{"formula": "trigonal Hf₃Ti₂Se₉Te", "sg": "P3m1", "case": "vanadium-on-hafnium substitution (site 1 of 3), 1/9 substitution", "xc": "r²SCAN+D3(BJ)", "DOS near E_F (about ±0.4 eV) [states/eV per atom]": 0.241, "DOS spin polarization near E_F [%]": 26.78, "total spin magnetic moment of the cell [Bohr magnetons]": 1.364, "highest spin moment of any atom [Bohr magnetons]": 1.600}
{"formula": "cubic MnCoPtAl", "sg": "F4̄3m", "xc": "SevenNet-0 (machine-learned potential)", "shear modulus (VRH average) [GPa]": 17.97, "Hill Young's modulus E_H [GPa]": 52.18, "elastic stiffness coefficient c11 [GPa]": 183.0, "elastic stiffness coefficient c12 [GPa]": 181.3, "elastic stiffness coefficient c44 [GPa]": 55.99, "isotropic Poisson ratio (VRH)": 0.452}
{"formula": "cubic MgYScAl (110)", "sg": "F4̄3m", "case": "d_slab = 10.0 Å", "xc": "vdW-DF3-opt2", "remark": "doubtful: it includes the strain energy of another functional's geometry", "surface energy [J/m2]": 1.3}
{"formula": "trigonal Pt₃Pd₂Cu (101̄0)", "sg": "P3̄m1", "case": "d_slab = 9.4 Å", "xc": "DFT-r2SCAN", "work function [eV]": 5.2}
{"formula": "CoPt2Ni4", "case": "(100) film, about 8 Å thick (on the ordered crystal's own axes), with Pd for the outermost Pt", "xc": "PBEsol+DMFT", "max. long-lived d moment (PM state) [Bohr magnetons]": 1.706, "largest unscreened (instantaneous) d-shell local moment [Bohr magnetons]": 1.930, "quasiparticle mass enhancement 1/Z": 3.959}
{"formula": "orthorhombic BaYNO (110)", "sg": "Pca2₁", "case": "d_slab = 10.9 Å", "xc": "DFT-r2SCAN", "theoretical electronic band gap [eV]": 1.4}
{"formula": "monoclinic RuFeP₄", "sg": "P2/m", "case": "neutral iron vacancy, relative to the pure elements, supercell of 24 atoms", "xc": "DFT-r2SCAN", "defect formation energy [eV]": 3.8}
{"formula": "B-Ta₂O₅", "case": "bismuth-on-tantalum substitution, 1/8 substitution", "xc": "PET-OMat-S (machine-learned potential)", "ΔE_sub [eV]": 7.9}
{"formula": "Ni", "sg": "Fm-3m", "case": "W substituting for Ni, 1 in 27", "xc": "DFT-HSE06", "DOS spin polarization near E_F [%]": -38.77, "highest spin moment of any atom [Bohr magnetons]": 0.953}
{"formula": "tetragonal In₅Al₂As₇", "sg": "I4̄m2", "case": "neutral antisite arsenic on the indium sublattice (site 1 of 3), relative to the pure elements, supercell of 28 atoms", "xc": "DFT-r2SCAN", "defect formation energy [eV]": 2.1}
{"formula": "Y2CoMnO6", "sg": "P21/c", "case": "(010) surface, 8.3 Å film", "xc": "DFT-PBEsol", "magnetic moment [μB/atom]": 0.5}
{"formula": "monoclinic Ba₃SrHf₂Se₈", "sg": "Pm", "xc": "DFT-HSE06", "D_calc [g cm⁻³]": 5.313, "nearest-neighbor distance averaged over all atoms [Å]": 2.699, "length of lattice vector a [Å]": 7.417, "lattice constant b [Å]": 7.291, "lattice parameter c [Å]": 9.055, "lattice angle β of the conventional cell [degrees]": 108.2}
{"formula": "monoclinic SiO₂", "sg": "C2/m", "case": "magnesium-on-silicon substitution (site 1 of 2), 1/12 substitution", "xc": "TM", "theoretical largest energy gap near the Fermi level [eV]": 4.840, "theoretical gap between the highest occupied and lowest unoccupied levels [eV]": 0.064, "experimental value": "undoped SiO2 (phase not stated): band gap = 9.0 eV (300 K)"}
{"formula": "TaNbW6", "sg": "P4/mmm", "xc": "r²SCAN+SOC", "DOS near E_F (about ±0.4 eV) [states/eV per atom]": 0.377}
{"formula": "monoclinic Cs₂ZrCl₄Br₂", "sg": "C2/m", "xc": "MACE-MPA-0 (machine-learned potential)", "E_f [eV per atom]": -2.0}
{"formula": "trigonal Cd₂HgZn₃Te₆", "sg": "P31m", "xc": "TASK", "theoretical electronic band gap [eV]": 1.8}
{"formula": "delta-SrSiO₃", "case": "lutetium-on-strontium substitution (site 3 of 3), 1/6 substitution", "xc": "DFT-HSE06", "theoretical largest energy gap near the Fermi level [eV]": 4.843, "theoretical gap between the highest occupied and lowest unoccupied levels [eV]": 0.319, "total spin magnetic moment of the cell [Bohr magnetons]": 1, "highest spin moment of any atom [Bohr magnetons]": 0.113}
{"formula": "chalcopyrite AgAlS2", "sg": "I-42d", "case": "Re substituting for Ag, 1 in 8", "xc": "mBEEF", "theoretical largest energy gap near the Fermi level [eV]": 1.202, "theoretical gap between the highest occupied and lowest unoccupied levels [eV]": 0.460, "experimental value": "undoped AgAlS2 (I-42d): band gap = 3.13 eV (single crystal, room-temperature gap)"}
{"formula": "trigonal ScGeSb₃Te₇", "sg": "P3m1", "case": "neutral antisite germanium on the tellurium sublattice (site 2 of 7), relative to the pure elements, supercell of 36 atoms", "xc": "MACE-MPA-0 (machine-learned potential)", "remark": "doubtful: it includes the strain energy of another functional's geometry", "defect formation energy [eV]": 0.9}
{"formula": "SrMg2P2", "sg": "P-3m1", "case": "(11-20) surface, 12.8 Å film", "xc": "mBEEF", "electron affinity χ [eV]": 2.4}
{"formula": "SnGeSiO6", "sg": "P312", "case": "(11-20) surface, 9.6 Å film", "xc": "r²SCAN+rVV10", "electron affinity χ [eV]": 5.9}
{"formula": "orthorhombic Na₂PtTe₂ (010)", "sg": "Cmc2₁", "case": "d_slab = 11.4 Å", "xc": "DFT-PBEsol", "electron affinity χ [eV]": 3.9}
{"formula": "triclinic Co₃AlSi₅", "sg": "P1̄", "case": "neutral antisite aluminum on the silicon sublattice (site 2 of 3), supercell size: 36 atoms", "xc": "DFT-r2SCAN", "DOS near E_F (about ±0.4 eV) [states/eV per atom]": 0.465}
{"formula": "cubic CdAuIn", "sg": "F4̄3m", "xc": "PET-OMat-S (machine-learned potential)", "average volume per atom [Å^3/atom]": 24}